Calculated properties

Compound; Symmetry; Case; Method; Remark; Formation energy [eV per atom]; measured
Nb₂GaAl₃; R3̄m, #166; -; HSE06; -; -0.3; -
In₅Ga₃Se₈; P3m1, #156; -; PET-OMAD-S+D3(BJ) (machine-learned potential); -; -0.4; -
RhSiS; P2₁/c, #14; -; PET-MAD-S 1.6 (machine-learned potential); -; -0.6; -
Ta₃Nb₄Co₆; R3̄m, #166; -; OFR2; doubtful: it includes the strain energy of another functional's geometry; -0.2; -
cubic BaZrO3; Pm-3m; started as P4/mbm; MACE-MPA-0 (machine-learned potential); -; -3.4; formation enthalpy -1779 kJ/mol, or -3.688 eV/atom (cubic perovskite, powder, 298.15 K, bomb calorimetry)
Ba₃TaS₆; C2/m, #12; -; r2SCAN; -; -1.7; -
TaNbCo₄; P3̄m1, #164; ordering with P3̄m1 symmetry, 62% of pairs unlike; MACE-MPA-0 (machine-learned potential); -; -0.2; -
TiMnCo₄; F4̄3m, #216; -; MACE-MPA-0 (machine-learned potential); -; -0.2; -